Computed values

## C<sub>2</sub>NpZr (space group P4/nmm)
r²SCAN results
maximum local magnetic moment: 2.58 μB
μ_0M_s: 0.00 T
spin polarization ratio at the Fermi energy (absolute value): 0.0 %
ferromagnetic stabilization energy relative to the lowest competing magnetic order: -9.6 meV per magnetic atom

## SrZn (space group Cmcm)
r²SCAN results
maximum local magnetic moment: 0.03 μB
μ_0M_s: 0.03 T
spin polarization ratio at the Fermi energy (absolute value): 3 %
ferromagnetic stabilization energy relative to the lowest competing magnetic order: 2 meV per magnetic atom

## CrO<sub>5</sub>V<sub>2</sub> (space group Cc)
r²SCAN+U results
maximum local magnetic moment: 2.35 μB
μ_0M_s: 0.00 T
ferromagnetic stabilization energy relative to the lowest competing magnetic order: -12.3 meV per magnetic atom

## manganese trihydroxide (Mn(OH)<sub>3</sub>) (space group P1)
r²SCAN+rVV10 results
maximum local magnetic moment: 3.85 μB

## TlGd4O4Br (space group P42/mmc)
r²SCAN results
maximum local magnetic moment: 6.87 μB
μ_0M_s: 0.07 T
spin polarization ratio at the Fermi energy (absolute value): 49 %
ferromagnetic stabilization energy relative to the lowest competing magnetic order: -9 meV per magnetic atom

## K2LiCuF6 (space group Fm-3m)
r²SCAN results
maximum local magnetic moment: 1.22 μB
μ_0M_s: 0.00 T
ferromagnetic stabilization energy relative to the lowest competing magnetic order: -5.6 meV per magnetic atom

## Cu<sub>2</sub>FeI<sub>4</sub> (space group I-42m)
r²SCAN+rVV10 results
maximum local magnetic moment: 3.38 μB
μ_0M_s: 0.00 T
ferromagnetic stabilization energy relative to the lowest competing magnetic order: -8 meV per magnetic atom

## ferric orthophosphate (FePO<sub>4</sub>) (space group Cc)
r²SCAN+U results
maximum local magnetic moment: 3.85 μB
μ_0M_s: 0.00 T
ferromagnetic stabilization energy relative to the lowest competing magnetic order: -16 meV per magnetic atom
expt.: FePO4 (Pnma): ordered moment = 4.15 μB (for Fe, at 2 K, by neutron diffraction, on a powder)

## CrO<sub>6</sub>V<sub>5</sub> (space group R-3m)
r²SCAN+U results
maximum local magnetic moment: 3.01 μB
μ_0M_s: 0.00 T
spin polarization ratio at the Fermi energy (absolute value): 0.0 %
ferromagnetic stabilization energy relative to the lowest competing magnetic order: -223 meV per magnetic atom

## Cu<sub>2</sub>F<sub>9</sub>Rb<sub>6</sub> (space group Cm)
GGA-PBE results
maximum local magnetic moment: 0.69 μB
μ_0M_s: 0.03 T
ferromagnetic stabilization energy relative to the lowest competing magnetic order: 0.0 meV per magnetic atom

## CsF<sub>6</sub>Mn<sub>2</sub> (space group Imma)
r²SCAN+U results
maximum local magnetic moment: 4.08 μB
μ_0M_s: 0.70 T

## manganous sulfate (MnSO<sub>4</sub>) (space group P-1)
r²SCAN+U results
maximum local magnetic moment: 4.25 μB
μ_0M_s: 0.00 T
ferromagnetic stabilization energy relative to the lowest competing magnetic order: -4 meV per magnetic atom
expt.: MnSO4 (orthorhombic, Cmcm): ordered moment = 4.8 μB (for Mn, 4.2 K)

## Bi<sub>2</sub>Ca<sub>3</sub>Mn<sub>2</sub>Te<sub>2</sub> (space group R-3m)
r²SCAN results
maximum local magnetic moment: 4.32 μB
μ_0M_s: 0.00 T
ferromagnetic stabilization energy relative to the lowest competing magnetic order: -212 meV per magnetic atom

## AlCV<sub>3</sub> (space group Pm-3m)
r²SCAN results
maximum local magnetic moment: 1.00 μB
μ_0M_s: 0.38 T
spin polarization ratio at the Fermi energy (absolute value): 57 %
ferromagnetic stabilization energy relative to the lowest competing magnetic order: -22 meV per magnetic atom

## NaMg3CrO5 (space group C2/m)
r²SCAN+U results
maximum local magnetic moment: 2.45 μB
μ_0M_s: 0.00 T
ferromagnetic stabilization energy relative to the lowest competing magnetic order: -1 meV per magnetic atom

## CoS<sub>2</sub>Zn (space group Pna2<sub>1</sub>)
r²SCAN+rVV10 results
maximum local magnetic moment: 2.25 μB
μ_0M_s: 0.00 T
ferromagnetic stabilization energy relative to the lowest competing magnetic order: -110 meV per magnetic atom